According to GGA-PBE, Mo4Mn2B (Fd-3m, cubic) has a maximum local spin moment of 1.560 Bohr magnetons.
According to PW91, YAl2 (Fd-3m) (-1% biaxial strain in the (001) plane) has a theoretical band-gap energy of 0.00 eV. Experimentally, unstrained YAl2 (Fd-3m) has a band gap of 0 eV (a metal, no gap).
At the GGA-PBEsol level, MgSnO3 (R32) (at 5 GPa) shows a directionally averaged hole effective mass (harmonic mean) of 2.034 m_e.
At the PET-OMAD-S+D3(BJ) (machine-learned potential) level, GaAlP2 (P-4m2) shows a bulk modulus B_0 of 86 GPa.
At the PBE+D3(BJ) level, Na2MgF4 (I4/mmm) shows a m_e* of 0.57 m_e.
According to GGA-PBEsol, MnFe4Co5 (P2/m) (remark: doubtful) has a net spin moment of 0.88 μB per atom.
According to GGA-PBE, Y2ScInN4 (Pmmm, orthorhombic) (+4.5% shear strain between [100] and [010]) has a directionally averaged hole effective mass (harmonic mean) of 0.339 m_e, an elastic strain energy of 10.74 meV per atom and a shear stress τ of 5.614 GPa.
At the GGA-PBE level, Cs4SnPI3 (P-6m2, hexagonal) shows a heat of formation of -1.06 eV atom⁻¹.
At the GGA-PBE level, TiZn2 (I4/mmm, tetragonal) shows an average DOS within approximately ±0.4 eV of the Fermi level of 0.663 states/eV per atom.
At the r²SCAN level, ThSn3 (Pm-3m, cubic) (on the lattice of ThRh3) shows a bulk modulus B_0 of 393 GPa.
According to r²SCAN, WMoO6 (P4cc, tetragonal) (+1% biaxial strain in the (001) plane) (remark: doubtful) has a m_e* of 0.26 m_e.
At the r²SCAN level, Ca2SrTi3O9 (Amm2, orthorhombic) shows a theoretical direct band gap of 2.720 eV.
At the HSE level, Pb2ZrTiO6 (Pmm2, orthorhombic) shows a theoretical direct band gap of 3.716 eV.
At the PET-MAD-S 1.6+D3(BJ) (machine-learned potential) level, α-PbO2-type TiO2 (-1% biaxial strain in the (010) plane) shows an elastic strain energy of 2.190 meV per atom and an avg. in-plane stress (+ = tension) of -3.532 GPa.
At the DFT-LDA level, Ni2P2S3Se3 (R3) shows a theoretical band-gap energy of 0.23 eV.
At the LDA (VWN) level, MoAsBr (P-6m2, hexagonal) shows an average DOS within approximately ±0.2 eV of the Fermi level of 0.948 states/eV per atom.
At the GGA-PBEsol level, β-Si3N4 (P63/m) (+3% uniaxial strain along [0001]) shows a lattice parameter a of 7.583 angstrom, a cell length c of 2.998 angstrom, a volumetric mass density of 3.120 g/cc, a ⟨d_NN⟩ of 1.737 angstrom, a minimum first-shell distance around Si of 1.733 angstrom and a maximum distance from Si to its first-shell neighbors of 1.762 angstrom. Experiment gives unstrained Si3N4 (hexagonal, P63/m) a = 7.608, c = 2.911 Å (298 K, hexagonal form with the shorter c axis). Experiment gives unstrained Si3N4 (β, P63/m) a density of 3.1 g/cm³ (ceramic, hot-pressed).
At the PET-OMAD-S (machine-learned potential) level, YOs4Sb12 (Im-3, cubic) shows a lowest zone-center optical phonon frequency (negative if imaginary) of -53.07 cm⁻¹.
According to PET-MAD-S 1.6 (machine-learned potential), Sm-type Li has a mean atomic volume of 21.1 Å³ per atom. In the lab, Li (R-3m) shows a volume of 21.06 Å³/atom (20 K, diffraction).
At the r2SCAN+rVV10 level, Re2FeB2 (P4/mbm, tetragonal) shows an average DOS within approximately ±0.2 eV of the Fermi level of 0.632 states/eV per atom.
At the PBE+D3(BJ) level, AlB7N8 (Pmm2, orthorhombic) (at 1 GPa) shows a mean atomic volume of 9.4 Å³ per atom.
At the GGA-PBE level, Na2VF6 (P-3m1, trigonal) (remark: doubtful: it includes the strain energy of another functional's geometry) shows a heat of formation of -2.81 eV atom⁻¹.
According to GGA-PBEsol, PbYGaO4 (I4mm) (remark: doubtful: it relaxed to a cell whose proportions differ from the given one's by over 8%) has a mean atomic volume of 12.6 Å³ per atom.
According to GGA-PBE, CaBi2SnO6 (R-3, rhombohedral) (+1.5% biaxial strain in the (0001) plane, other dimensions held) (remark: doubtful) has a m_e* of 0.74 m_e.